Calculated properties

HSE06 gives LiBaSr2Sc2GaAs2O5 (space group Imma) a calculated minimum vertical gap between the valence and conduction bands of 2.12 eV.

HSE06 gives orthorhombic MgSrH4 (space group Cmc21) a calculated minimum vertical gap between the valence and conduction bands of 4.25 eV.

r2SCAN+U predicts that triclinic V4MgO10 (space group P-1) has a calculated minimum vertical gap between the valence and conduction bands of 1.23 eV.

HSE06 predicts that rhombohedral WGd6O12 (space group R-3) has a calculated minimum vertical gap between the valence and conduction bands of 4.46 eV.

HSE06 predicts that tetragonal TcLaK14Si4O20 (space group I-4) has a calculated minimum vertical gap between the valence and conduction bands of 1.03 eV and a calculated band gap with SOC of 1.03 eV.

r²SCAN gives triclinic Be4Si2BPN8 (space group P1) a calculated minimum vertical gap between the valence and conduction bands of 4.09 eV.

HSE06 predicts that rhombohedral OsAc6O12 (space group R-3) has a calculated minimum vertical gap between the valence and conduction bands of 1.54 eV.

HSE06 gives triclinic LiLuN3O9Cl (space group P1) a calculated minimum vertical gap between the valence and conduction bands of 5.60 eV, a volumetric mass density of 2.71 g/cm^3 and a decomposition energy ΔEd (compound minus competing phases) of 15 meV/atom.

HSE06 predicts that NaCaSb (space group P-62m) has a calculated minimum vertical gap between the valence and conduction bands of 1.49 eV.

r2SCAN+rVV10 predicts that AcRhS3 (space group Pnma) has a calculated minimum vertical gap between the valence and conduction bands of 1.12 eV.

HSE06 predicts that triclinic Al2Mn5K3Ge2O18 (space group P1) has a calculated minimum vertical gap between the valence and conduction bands of 2.57 eV.

r2SCAN+rVV10 gives monoclinic Mg3O5Te (space group P21) a calculated minimum vertical gap between the valence and conduction bands of 3.47 eV.

r2SCAN+U predicts that β-calcium chromite has a calculated minimum vertical gap between the valence and conduction bands of 3.19 eV.

HSE06 predicts that cubic LiK7Si8 (space group Pa-3) has a calculated minimum vertical gap between the valence and conduction bands of 2.35 eV.

r2SCAN+U+rVV10 predicts that Pb2MnO3 (space group Pmmn) has a calculated minimum vertical gap between the valence and conduction bands of 1.90 eV.

HSE06 gives monoclinic K2Si2O5·10H2O (space group C2) a calculated minimum vertical gap between the valence and conduction bands of 6.68 eV.

HSE06 gives monoclinic PbBeC2O6 (space group C2) a calculated minimum vertical gap between the valence and conduction bands of 6.21 eV, a volumetric mass density of 4.31 g/cm^3 and a decomposition energy ΔEd (compound minus competing phases) of -5 meV/atom.

HSE06 predicts that tetragonal strontium hexafluorotitanate (SrTiF6) (space group P42/mcm) has a calculated minimum vertical gap between the valence and conduction bands of 6.90 eV.

HSE06 gives orthorhombic zinc antimony nitride (Zn2SbN3) (space group Imm2) a calculated minimum vertical gap between the valence and conduction bands of 0.99 eV. When Zn2SbN3 (alloy, P63mc) is measured, the band gap is 1.55 eV (film, 4.25 K, near-band-edge photoluminescence).

HSE06 predicts that Rb7K2Pt2C4I5 (space group C2/m) has a calculated minimum vertical gap between the valence and conduction bands of 1.82 eV.

HSE06 gives orthorhombic Be2SiON2 (space group Cmc21) a calculated minimum vertical gap between the valence and conduction bands of 7.68 eV.

HSE06 predicts that monoclinic Ba2SrB2O6 (space group C2/m) has a calculated minimum vertical gap between the valence and conduction bands of 5.33 eV.

HSE06 predicts that cubic RaGeF6 (space group F-43m) has a calculated minimum vertical gap between the valence and conduction bands of 8.76 eV.

r²SCAN predicts that orthorhombic AgLa3O5 (space group Pnma) has a calculated minimum vertical gap between the valence and conduction bands of 2.99 eV.